Simulation summary

ordered Hf$_{0.5}$Zr$_{0.5}$H$_2$S$_2$ (C2/m, no. 12) by rev-vdW-DF2 → bulk modulus 17 GPa
C (carbon) (Fd$\bar{3}$m, no. 227) by r²SCAN → median energy of the optical transitions 11.79 eV
La$_2$ScZrAs$_4$ (P2/m, no. 10) by HSE06 → density of states within about 0.4 eV of the Fermi level 0.235 states/eV per atom
4H-silicon carbide, silver atom occupying a silicon lattice site (AgSi) (site 1 of 2), 6.25% Ag doping by r²SCAN (remark: doubtful: the moment doesn't fit the electron count, so bands are partly filled on this k-mesh) → calculated widest gap near the Fermi level 0.814 eV, calculated gap between filled and empty levels 0.000 eV [measured: undoped SiC (4H, P63mc): band gap = 3.2 eV (scanning tunnelling spectroscopy)]
Pt4Ag5 (I4/mmm) by SevenNet-l3i5 (machine-learned potential) → shear modulus (Hill average) 29.15 GPa, Young's modulus (Hill average) 82.09 GPa, elastic constant C11 199.6 GPa, elastic constant C12 110.9 GPa, elastic constant C13 135.1 GPa, elastic constant C33 176.8 GPa
Mg$_2$Ga (P6$_3$/mmc, no. 194), (10$\bar{1}$1) surface, film thickness 10.6 Å by r²SCAN → work function 3.88 eV
SnO$_2$ (stannic oxide) (P6$_2$22, no. 180) by HSE06+BSE → binding energy of the lowest direct exciton 0.984 eV, energy of the lowest bright exciton 2.915 eV, refractive index at 589 nm with excitons 1.892 [measured: SnO2 (P42/mnm): exciton binding = 0.03 eV (from the exciton spectra), refractive index = 1.997 (at 589 nm)]
RbIrPoO$_6$ (P312, no. 149) by GGA-PBEsol (remark: without LO-TO splitting) → top optical phonon 658 cm⁻¹
LaIrZn (P$\bar{6}$2m, no. 189) by WC → density of states within about 0.4 eV of the Fermi level 0.497 states/eV per atom
Ca$_2$In (Pnma, no. 62), (010) surface, film thickness 10.6 Å by rev-vdW-DF2 → density of states within about 0.2 eV of the Fermi level 0.899 states/eV per atom
ordered PtSSe$_{0.5}$Te$_{0.5}$ (P3m1, no. 156), antimony atom occupying a tellurium lattice site (SbTe) (site 2 of 2), substitution level 1/6 by MS1 → density of states within about 0.4 eV of the Fermi level 0.173 states/eV per atom
ScHfN$_2$ (P4/mmm, no. 123), tin atom occupying a hafnium lattice site (SnHf), substitution level 1/8 by r²SCAN+SOC (remark: doubtful: it includes the strain energy of another functional's geometry) → substitution energy 6.60 eV